DFT results

OsO₄ (space group C2/c)
functional: HSE06+D3
theoretical energy gap: 4.91 eV

TbIG (Tb₃Fe₅O₁₂)
functional: LAK
elastic constant C33: 265 GPa
elastic constant C44: 77.5 GPa
elastic constant C66: 77.5 GPa

fluorite-type LuH₂ (space group Fm3̄m)
functional: BLYP
mean atomic volume: 10.8 Å^3/atom
measured: volume 10.62 Å³/atom (diffraction)

ScCu₂ (space group I4/mmm)
functional: vdW-DF2
lattice constant a: 3.422 Å
c-axis lattice parameter: 8.421 Å

Na₂SiO₃ (space group Cmc2₁)
functional: r2SCAN+D4
mean atomic volume: 12.6 Å^3/atom
measured: volume 12.58 Å³/atom (diffraction)

Heusler Co₂MnSn
functional: MS2
mean atomic volume: 12.9 Å^3/atom
measured: volume 13.57 Å³/atom (diffraction)

orthorhombic Ag₂SO₄ (space group Fddd)
functional: DFT-HSE06
theoretical direct band gap: 3.30 eV

Zn₂P₂S₆ (space group C2/m), geometry: r2SCAN-rVV10
functional: G0W0 from r2SCAN
theoretical energy gap: 3.49 eV
measured: optical gap 3.4 eV

MnWO4 (space group P2/c)
functional: r2SCANh
theoretical direct band gap: 3.06 eV

monoclinic Li2ZrO3 (space group C2/c)
functional: DFT-r2SCAN
formation energy per atom: -2.97 eV per atom
measured: formation enthalpy -1760.2 kJ/mol (298.15 K)

cubic Laves phase CeAl₂
functional: DFT-r2SCAN
formation energy per atom: -0.51 eV per atom
measured: formation enthalpy -150 kJ/mol (give or take 0.021, at 300 K, by direct isoperibol calorimetry)

bixbyite In₂O₃
functional: DFT-PBE
formation energy per atom: -1.56 eV per atom
measured: formation enthalpy -926 kJ/mol (C-M2O3 type, 298 K)

scheelite-type BaMoO₄, at the r²SCAN equilibrium geometry
functional: RPA
E_coh: 5.64 eV per atom

hematite (Fe₂O₃)
functional: revPBE+D3
bulk modulus B: 172 GPa
measured: bulk modulus 222 GPa (haematite, 298 K, isothermal, K' fixed at 4.53, X-ray diffraction)

rock salt VN
functional: PET-OMATPES (a learned potential that was trained on r2SCAN), at its own relaxed structure and not DFT's
mean atomic volume: 8.7 Å^3/atom
measured: volume 8.77 Å³/atom (diffraction)

zircon-type LuVO₄
functional: optB86b-vdW
remark: without LO-TO splitting
highest optical phonon frequency at Γ: 900 1/cm
measured: highest zone-centre phonon 900 cm⁻¹ (single crystal, polarized micro-Raman spectroscopy)

xenotime YPO₄ (space group I4₁/amd)
functional: revPBE+D3
remark: without LO-TO splitting
highest optical phonon frequency at Γ: 1027 1/cm
measured: highest zone-centre phonon 1056 cm⁻¹ (295 K, micro-Raman)

Fe2B2O5 (space group P-1)
functional: AM05
mean atomic volume: 9.5 Å^3/atom

Ba₅Ta₄O₁₅ (space group P3̄m1), at the r²SCAN equilibrium geometry
functional: B3LYP
theoretical direct band gap: 4.92 eV

Co₂B (space group I4/mcm)
functional: MS2
mean atomic volume: 8.6 Å^3/atom
measured: volume 8.85 Å³/atom (diffraction)

SrZrO3 (space group Pnma)
functional: B3LYP
lattice constant a: 5.879 Å
b lattice parameter: 8.259 Å
c-axis lattice parameter: 5.823 Å
measured: a = 4.101 Å (perovskite, on the paper's own axes)

K2ReH9 (space group P-62m), on the r2SCAN structure
functional: G0W0 from r2SCAN
theoretical direct band gap: 8.05 eV

La₁₀OSe₁₄ (space group I4₁/acd), geometry: r2SCAN-rVV10
functional: G0W0 from r2SCAN, plus r2SCAN's shift by spin-orbit coupling
theoretical energy gap: 2.71 eV

monoclinic CrCl₃
functional: SCAN
lattice constant a: 5.997 Å
b lattice parameter: 10.385 Å
c-axis lattice parameter: 6.260 Å
beta: 107.93 deg
measured: a = 5.959, b = 10.321, c = 6.114 Å (monoclinic layered, 298 K, single crystal diffraction, on the paper's own axes)

double perovskite Ca₃WO₆
functional: DFT-PBEsol
mean atomic volume: 12.7 Å^3/atom
measured: volume 12.91 Å³/atom (diffraction)

tetragonal TlSe (space group I4/mcm)
functional: r2SCAN+D4
lattice constant a: 8.141 Å
c-axis lattice parameter: 7.115 Å
measured: a = 8.02, c = 6.971 Å (diffraction)

BaSnS₂ (space group P2₁/c)
functional: HSE06+D3
lattice constant a: 6.023 Å
b lattice parameter: 11.921 Å
c-axis lattice parameter: 6.162 Å
beta: 97.75 deg
measured: a = 6.092, b = 12.162, c = 6.246 Å (monoclinic, P21/c setting, powder XRD, on the paper's own axes)

Hf₃Ge₂ (space group P4/mbm)
functional: DFT-HSE06
lattice constant a: 7.122 Å
c-axis lattice parameter: 3.717 Å
measured: a = 7.06, c = 3.72 Å (U3Si2 type)

Ir3Ge7-type Mo₃Sb₇
functional: optB88-vdW
lattice constant a: 9.691 Å
measured: a = 9.568 Å (polycrystal, diffraction)

K₂Ce(PO₄)₂ (space group I4₁/amd)
functional: HSEsol
formation energy per atom: -2.75 eV per atom

Li₂SO₄·H₂O (space group P2₁)
functional: HSEsol
remark: of the electrons alone, at long wavelengths
n: 1.47
birefringence magnitude: 0.0314
measured: refractive index 1.4765 (at 589 nm, middle principal value), size of the birefringence 0.025 (single crystal, at 532 nm)

Cu3Au-type ScPt₃
functional: DFT-PBE
formation energy per atom: -1.04 eV per atom
measured: formation enthalpy -380 kJ/mol